DFT results

Task: estimate the PET-OMat-S (machine-learned potential) result for Mo1 Pd1 Si2 (P2_1).
Answer: shear modulus (Hill average) 66.33 GPa and Young's modulus (Hill average) 175.5 GPa

Task: estimate the SevenNet-l3i5 (machine-learned potential) result for S3 Se1 Sn2 (R-3m).
Answer: shear modulus (Hill average) 17.75 GPa, Young's modulus (Hill average) 45.08 GPa, elastic constant C11 56.21 GPa, elastic constant C12 19.03 GPa, elastic constant C13 18.74 GPa and elastic constant C33 69.13 GPa

Q: What does PBEsol give for rock-salt lithium hydride?
A: The shear modulus (Hill average) is 45.69 GPa, the Young's modulus (Hill average) is 97.58 GPa, the elastic constant C11 is 92.26 GPa, the elastic constant C12 is 10.33 GPa and the elastic constant C44 is 49.14 GPa.
Measurements on LiH (Fm-3m) find a shear modulus of 35.9 GPa (polycrystal, 298 K, 6Li isotope, ultrasound), a Young's modulus of 77.6 GPa (polycrystal, 298 K, 7Li isotope, ultrasound), a C11 of 63.6 GPa (single crystal, ultrasonic sound velocity), a C12 of 15 GPa (single crystal, ultrasonic) and a C44 of 46.2 GPa (NaCl type, single crystal, 298 K, 7Li isotope, ultrasonic).

Task: estimate the SevenNet-l3i5 (machine-learned potential) result for Hf1 O6 Pb2 Ru1 (C2/m).
Answer: shear modulus (Hill average) 43.91 GPa, Young's modulus (Hill average) 121.5 GPa, Poisson's ratio (Hill average) 0.384, longitudinal speed of sound in a polycrystal 4.877 km/s, transverse speed of sound in a polycrystal 2.116 km/s and elastic Debye temperature 299.8 K

Task: estimate the SevenNet-l3i5+D3(BJ) (machine-learned potential) result for Hf1 N4 O2 Pb1 Si2 (P1).
Answer: shear modulus (Hill average) 47.30 GPa and Young's modulus (Hill average) 121.2 GPa

Q: What does PBE+D4 give for GaAl2As3 (P3m1)?
A: The shear modulus (Hill average) is 41.79 GPa and the Young's modulus (Hill average) is 105.0 GPa.

Task: estimate the MACE-MPA-0 (machine-learned potential) result for Al1 Ga3 N6 Sc2 (Cm).
Answer: shear modulus (Hill average) 85.20 GPa, Young's modulus (Hill average) 217.8 GPa, Poisson's ratio (Hill average) 0.279, longitudinal speed of sound in a polycrystal 7.263 km/s, transverse speed of sound in a polycrystal 4.025 km/s and elastic Debye temperature 604.1 K

Q: What does PBEsol give for Al1 In1 N2 (R-3m) (lattice fixed to that of ScInN2)?
A: The shear modulus (Hill average) is 42.83 GPa, the Young's modulus (Hill average) is 114.1 GPa, the elastic constant C11 is 186.6 GPa, the elastic constant C12 is 115.7 GPa and the elastic constant C13 is 23.46 GPa.

Q: What does PBEsol give for C (Fd-3m) (at 8 GPa)?
A: The shear modulus (Hill average) is 544.0 GPa, the Young's modulus (Hill average) is 1185 GPa, the elastic constant C11 is 1112 GPa, the elastic constant C12 is 164.8 GPa and the elastic constant C44 is 596.5 GPa.
Experiment gives C (cubic, Fd-3m) at ambient pressure a C11 of 1076.4 GPa (298 K). Experiment gives C (diamond, Fd-3m) at ambient pressure a shear modulus of 535 GPa (Voigt-Reuss-Hill average), a Young's modulus of 1143 GPa (CVD), a C12 of 125 GPa (single crystal, 298 K, adiabatic) and a C44 of 576 GPa (single crystal, 298 K, adiabatic).

Q: What does PBEsol give for Ga1 In2 O6 Sc1 (R3)?
A: The shear modulus (Hill average) is 70.13 GPa, the Young's modulus (Hill average) is 186.3 GPa, the elastic constant C11 is 304.4 GPa, the elastic constant C12 is 161.4 GPa and the elastic constant C13 is 119.2 GPa.

Q: What does PET-OMat-S (machine-learned potential) give for N2 W1 Zr1 (Pmm2)?
A: The shear modulus (Hill average) is 177.8 GPa, the Young's modulus (Hill average) is 445.3 GPa, the Poisson's ratio (Hill average) is 0.252, the longitudinal speed of sound in a polycrystal is 6.912 km/s, the transverse speed of sound in a polycrystal is 3.980 km/s and the elastic Debye temperature is 588.0 K.

Task: estimate the PET-OMAD-S (machine-learned potential) result for Bi1 Li2 Nb1 O6 (R3).
Answer: shear modulus (Hill average) 70.57 GPa, Young's modulus (Hill average) 173.5 GPa, elastic constant C11 183.4 GPa, elastic constant C12 42.78 GPa, elastic constant C13 77.45 GPa and elastic constant C33 212.5 GPa